Calculated properties

Task: estimate the HSE06 result for a sheet of ScSb3Se2Te4.
Answer: calculated band gap E_g 1.24 eV

Q: What does PET-MAD-S 1.6 (machine-learned potential) give for GaScAl2O6 (gallium scandium aluminum oxide) (space group R3) (biaxial ε_∥ = +2%, (0001) plane)?
A: The mean atomic volume is 9.7 Å³/atom.

Q: What does PBEsol give for ReNiAs (rhenium nickel arsenide) (space group F-43m) (in the ReNiSb lattice) (remark: doubtful: differences from other cells or methods may come from unequal k-meshes, smearings or other settings)?
A: The lowest Γ-point phonon frequency excluding acoustic modes (imaginary reported as negative) is 60.46 cm-1.

Task: estimate the PBEsol result for PVO4 (space group Cmmm) (-2.4% biaxial strain in the (001) plane).
Answer: length of lattice vector a 6.016 Å, b-axis length 6.114 Å, lattice parameter c 2.713 Å, ρ 4.856 g cm⁻³, ⟨d_NN⟩ 1.724 Å and shortest O–neighbor distance in the first coordination shell 1.628 Å

Q: What does PBE give for ordered Mg0.2Zn0.8O (space group I-4m2) (biaxial ε_∥ = -3%, (100) plane)?
A: The lattice parameter c is 22.30 Å, the ρ is 5.084 g cm⁻³, the ⟨d_NN⟩ is 1.978 Å, the shortest Zn–neighbor distance in the first coordination shell is 1.985 Å, the longest Zn bond length in the first coordination shell is 1.992 Å and the strain component in the direction normal to (100) is 2.861 %.

Task: estimate the PBE result for ordered Ta0.25Nb0.75Bi (space group Pmm2) (pressurized to 1.5 GPa).
Answer: mean atomic volume 23.0 Å³/atom

Task: estimate the PBEsol result for ordered Ta0.25Nb0.75N (space group R-3m) (pressurized to 1.5 GPa).
Answer: calculated band gap E_g 0.00 eV

Q: What does PBE give for ordered CdS0.5Se0.5 (space group P3m1)?
A: The calculated band gap E_g is 0.79 eV.

Q: What does WC give for LuBiAl2O6 (lutetium bismuth aluminum oxide) (space group P4/mmm) (pressurized to 7.5 GPa)?
A: The calculated direct gap E_g,dir is 3.056 eV.

Task: estimate the PBE result for LuTaO4 (lutetium tantalum oxide) (space group Cmmm).
Answer: lowest Γ-point phonon frequency excluding acoustic modes (imaginary reported as negative) -93.44 cm-1 and mean high-frequency relative permittivity 4.791
Experimentally, LuTaO4 (M'-type fergusonite, P2/a, P2/c) has an electronic permittivity of 4.18 (ceramic, 300 K, infrared reflectivity fit).

Q: What does PBE give for CuZnO2 (copper zinc oxide) (space group Cm)?
A: The ρ is 5.514 g cm⁻³, the ⟨d_NN⟩ is 1.973 Å, the length of lattice vector a is 11.94 Å, the b-axis length is 3.226 Å, the lattice parameter c is 5.647 Å and the conventional unit cell angle β is 117.0 degrees.

Q: What does PBE give for Lu4RuCo6Ge6 (lutetium ruthenium cobalt germanide) (space group Im-3m)?
A: The maximum site-projected spin moment is 0.000 Bohr magnetons.